DFT results

Hf4Sb2AsP (P-3m1, trigonal) was studied in DFT-r2SCAN, where its volume equals 21.1 Å³/atom.

MgPb3S4 (R-3m) was studied in DFT-HSE06, where its volume equals 24.3 Å³/atom.

Mg4SeSTe2 (I-4, tetragonal) was studied in PET-OMat-S (machine-learned potential), where its volume equals 29.3 Å³/atom.

HfTi4C5 (I4/m, tetragonal) was studied in DFT-PBEsol, where its volume equals 10.4 Å³/atom.

Fe4AsPO11 (P1, triclinic) was studied in DFT-r2SCAN (remark: not the ground state), where its volume equals 11.0 Å³/atom.

Ba4SbTe2Br (I4/mmm) was studied in DFT-PBEsol, where its volume equals 41.1 Å³/atom.

Within PET-MAD-S 1.6 (machine-learned potential), Al2PSb (R-3m) is found to have a volume of 19.6 Å³/atom.

MgFe2 (P63/mmc, hexagonal) was studied in DFT-PBEsol, where its volume equals 12.9 Å³/atom.

Al3In2GaSe6 (Cm, monoclinic) was studied in r2SCAN+D3(BJ), where its volume equals 26.2 Å³/atom.

ZrTiAg (Cm) was studied in DFT-PBEsol, where its volume equals 18.5 Å³/atom.

Within DFT-PBEsol, Ti2Co3Ge (P63/mmc, hexagonal) is found to have a volume of 12.3 Å³/atom.

Within DFT-r2SCAN, NpH2 (Fm-3m) (remark: not the ground state; doubtful: the cells may be in different spin or electronic states, so their differences needn't come from the stated change) is found to have a volume of 12.1 Å³/atom.

yttrium(III) selenide (C2/c, monoclinic) was studied in SevenNet-0+D3(BJ) (machine-learned potential), where its volume equals 27.8 Å³/atom.

CdZn2SeTe2 (I-4m2, tetragonal) was studied in DFT-PBEsol, where its volume equals 27.9 Å³/atom.

As measured, Cs2PuO2Cl4 (C2/m) has a volume of 28.58 Å³/atom (100 K, diffraction). cesium plutonyl chloride (C2/m, monoclinic) was studied in PET-OMat-S (machine-learned potential), where its volume equals 32.6 Å³/atom.

Within TM, HfB12 (Fm-3m) is found to have a volume of 7.6 Å³/atom.